Simulation summary

Crystal & Space group & Case & Theory & Remark & Result & observed \\
\hline
Ti$_4$SnN$_2$O & P-6m2 & - & r2SCAN meta-GGA & - & ΔE$_f$ -1.73 eV per atom & - \\
Rb2NbSeBr5 & I4mm & - & DFT (PBEsol) & - & bulk modulus B 14 GPa & - \\
LaLuInF$_7$ & Amm2 & - & r2SCAN+rVV10 & - & average electron effective mass 1.04 m₀ & - \\
HfTiMoAu & P4mm & - & DFT-LDA & doubtful & D(E) averaged from about 0.2 eV below to about 0.2 eV above E$_F$ 0.740 states/eV per atom & - \\
Ruddlesden-Popper barium orthostannate & - & -1% strain applied along the [110] axis & r2SCAN meta-GGA & - & mean strain normal to the load axis 0.250 % & - \\
strontium zirconate & R3c & - & DFT (PBEsol) & - & ΔE$_f$ -3.37 eV per atom & SrZrO3 (Pnma): formation enthalpy = -1767.3 kJ/mol (298 K) \\
SbVO$_4$ & I4$_1$/amd & - & DD-RSH-CAM & - & calculated E$_g$ (direct) 2.939 eV & - \\
SrCdSn$_2$P$_4$ & I-4 & - & r2SCAN meta-GGA & - & min. optical phonon freq. at Γ (imag. as negative) 54.49 cm-1 & - \\
GeCl3 & R-3 & on the lattice of SiCl3 & HSE06+D3 & - & calculated E$_g$ (direct) 4.884 eV & - \\
La$_3$TaO$_7$ & C222$_1$ & - & DFT (PBEsol) & - & total (electronic + ionic) dielectric constant 44.8 & - \\
AlNb2B6 & P6/mmm & - & BEEF-vdW & - & ΔE$_f$ -0.48 eV per atom & - \\
MgAl2SnO6 & R3 & +1.5% biaxial strain in the (0001) plane & DFT (PBEsol) & - & min. optical phonon freq. at Γ (imag. as negative) 211.1 cm-1; relative permittivity ε$_r$ (electronic contribution, averaged over directions) 3.776; n$_∞$ (orientational average) 1.943; birefringence Δn (n$_e$ − n$_o$) -0.054 & - \\
SnGeSi & Imm2 & - & optB88-vdW & - & D(E) averaged from about 0.2 eV below to about 0.2 eV above E$_F$ 0.511 states/eV per atom; average v$_F$ 9.540 10⁵ m/s & - \\
Ca$_2$SnS$_4$ & Pbam & - & HSE06 hybrid DFT & - & ΔE$_f$ -1.50 eV per atom & - \\
K$_2$MoOBr$_5$ & I4mm & - & mBEEF & - & net magnetization 0.11 Bohr magnetons per atom & - \\
cubic inverse perovskite Ca$_3$GeO & - & - & BLYP & without LO-TO splitting & maximum zone-center phonon frequency (no LO-TO splitting) 314 cm-1 & - \\
YInBr$_6$ & C2 & - & r2SCAN+D3(BJ) & - & V/N 33.0 Å³/atom & - \\
SrPdCd$_4$ & P-6m2 & - & PET-OMat-S (machine-learned potential) & - & V/N 24.4 Å³/atom & - \\
PtAg$_3$ & P6$_3$/mmc & - & EAM (force field) & - & bulk modulus B 136 GPa & - \\
CdSiBr6 & R-3 & - & r2SCAN+D3(BJ)-ATM & doubtful & directionally averaged hole effective mass (harmonic mean) 1.263 m₀ & - \\
delta-lithium aluminate & - & - & BLYP & - & V/N 8.4 Å³/atom & LiAlO2 (P41212): volume = 10.43 Å³/atom (345 K, diffraction) \\
AlLa$_2$ & P4/mmm & - & r2SCAN meta-GGA & - & ΔE$_f$ -0.24 eV per atom & - \\
CrPt$_2$Ni$_2$ & C2/m & - & DFT (PBEsol) & not the ground state & net magnetization 0.07 Bohr magnetons per atom & - \\
Tl$_2$SnPbTe$_3$ & Cm & - & DFT-LDA & - & ΔE$_f$ -0.23 eV per atom & - \\
V$_2$PdN & P6$_3$/mmc & - & vdW-DF-cx & - & D(E) averaged from about 0.2 eV below to about 0.2 eV above E$_F$ 0.639 states/eV per atom & - \\
zinc-blende beryllium telluride & - & -1.2% biaxial strain parallel to (110) & r2SCAN meta-GGA & - & V/N 22.3 Å³/atom & - \\
GeTe2 & P41212 & - & r2SCAN+rVV10 & - & V/N 33.4 Å³/atom & - \\
CoFeO$_3$ & R3c & - & r2SCAN meta-GGA & doubtful; without LO-TO splitting & maximum zone-center phonon frequency (no LO-TO splitting) 602 cm-1 & - \\
YZr$_3$ & P-6m2 & - & DFT-LDA & - & D(E) averaged from about 0.2 eV below to about 0.2 eV above E$_F$ 1.036 states/eV per atom; average v$_F$ 2.661 10⁵ m/s & - \\
NbAgCo3Ni & R3m & - & DFT (PBEsol) & - & D(E) averaged from about 0.4 eV below to about 0.4 eV above E$_F$ 1.112 states/eV per atom; DOS spin polarization near E$_F$ -39.93 %; isotropic shear modulus μ (Hill approximation) 103.1 GPa; VRH Young's modulus 267.4 GPa; largest normal-mode wavenumber at the simulation cell's Brillouin-zone center 394.8 cm-1; largest single-site spin moment (m$_{max}$) 0.872 Bohr magnetons & - \\
CsKAg$_2$Te$_2$ & P-3m1 & - & SevenNet-0+D3(BJ) (machine-learned potential) & - & isotropic shear modulus μ (Hill approximation) 11.74 GPa; VRH Young's modulus 30.15 GPa; C$_{11}$ 60.24 GPa; C$_{12}$ 34.85 GPa; C$_{13}$ 8.47 GPa; C$_{33}$ 23.17 GPa & - \\
CdYAuGa & F-43m & - & HSE06 hybrid DFT & - & ΔE$_f$ -0.57 eV per atom & - \\